U2BiN2 (I4/mmm): theory against experiment

Lattice constant c
- calculated, GGA-PBEsol: 12.32 Å
- measured: 12.548 Å

Volume
- calculated, r²SCAN: 19.53 Å³/atom
- calculated, GGA-PBE: 19.2 Å³/atom
- calculated, r²SCAN+rVV10: 19.17 Å³/atom
- calculated, GGA-PBEsol: 18.29 Å³/atom
- calculated, MACE-MPA-0 (machine-learned potential): 19.01 Å³/atom
- calculated, PET-OMat-S (machine-learned potential): 19.2 Å³/atom
- measured: 19.37 Å³/atom (diffraction)

Lattice constant a
- calculated, GGA-PBEsol: 3.853 Å
- measured: 3.929 Å